AlB2-type CrB2 was studied in r2SCAN+D3, where its lattice constant a equals 2.953 Å and its lattice constant c equals 3.061 Å. When it is measured, a = 2.969 Å (hexagonal).
Within CAM-B3LYP, EuGa2Se4 [Fddd, #70] (lattice parameters and atomic positions from r2SCAN+rVV10) is found to have a calculated band gap of 5.02 eV.
PdPb2 [I4/mcm, #140] was studied in revPBE+D3, where its lattice constant a equals 6.881 Å and its lattice constant c equals 5.784 Å. Measurements on PdPb2 (I4/mcm) find a = 6.849, c = 5.833 Å (CuAl2 type, X-ray diffraction).
Within vdW-DF-cx, pseudobrookite-type MgTi2O5 is found to have a calculated least direct gap of 2.86 eV. Experiment gives MgTi2O5 (Cmcm) a band gap of 3.6 eV (298 K).
B2 ScPt [Pm-3m] was studied in PBE+D3, where its volume equals 17.3 Å³ per atom. In the lab, it shows a volume of 17.48 Å³/atom (diffraction).
tetragonal Na3SbS4 [P-42_1c, #114] was studied in HSE06, corrected for spin-orbit coupling, where its calculated least direct gap equals 3.16 eV.
Within r2SCANh, jadarite (NaLiHSiB3O8) is found to have a calculated band gap of 6.95 eV.
Within RPA, rock-salt CrN (at the r2SCAN geometry) is found to have a cohesive energy of 4.83 eV per atom. Experiment gives it a cohesive energy of 5.15 eV per atom (rock-salt).